[r²SCAN] YAu4Ag2 (I4/mmm), -1% biaxial strain in the (001) plane: volume = 19.2 Å³ per atom
[r²SCAN] Cd3Hg2ZnTe6 (P3m1, no. 156): volume = 34.3 Å³ per atom
[PBEsol] TaNb3P4 (P21/m), at 3 GPa: volume = 15.7 Å³ per atom
[LDA] B2 NiMn (Pm-3m, no. 221): volume = 11.3 Å³ per atom [experiment: volume = 13.23 Å³/atom (diffraction)]
[rSCAN] wurtzite BP (P63mc): volume = 11.6 Å³ per atom [experiment: BP (F-43m): volume = 11.77 Å³/atom (diffraction)]
[PET-OMat-S (machine-learned potential)] CsHgSbCl6 (P312, no. 149): volume = 37.3 Å³ per atom
[LDA+SOC] Ti2PSb (P63/mmc), +1% uniaxial strain along [11-20]: volume = 17.1 Å³ per atom
[EAM (force field)] PdAu2 (Cmmm, no. 65): volume = 16.2 Å³ per atom